Crystal  Symmetry  System  Functional  Remark  Result  measured
trigonal NbTaGe  P3m1  -  DFT (PBE)  -  C13 138.4 GPa; C33 244.2 GPa; C44 72.21 GPa; direction-averaged Drude plasma frequency 4.438 eV; ab-plane unscreened plasma frequency 4.423 eV; Poisson's ratio (Hill) 0.398  -
MgScAlO4  R3m  at 8 GPa  rigid-ion Morse (force field)  without LO-TO splitting  highest Γ-point phonon frequency 820 cm-1  MgScAlO4 (alloy, R-3m) at ambient pressure: highest zone-centre phonon 840 cm⁻¹ (polarised Raman scattering)
monoclinic Si2GeN4  P21/m  -  PET-OMat-S (machine-learned potential)  -  mean atomic volume 11.3 Å³ per atom  -
Co4Al3Si  R3  -0.8% biaxial strain in the (0001) plane  DFT (PBEsol)  doubtful  mean atomic volume 11.3 Å³ per atom  -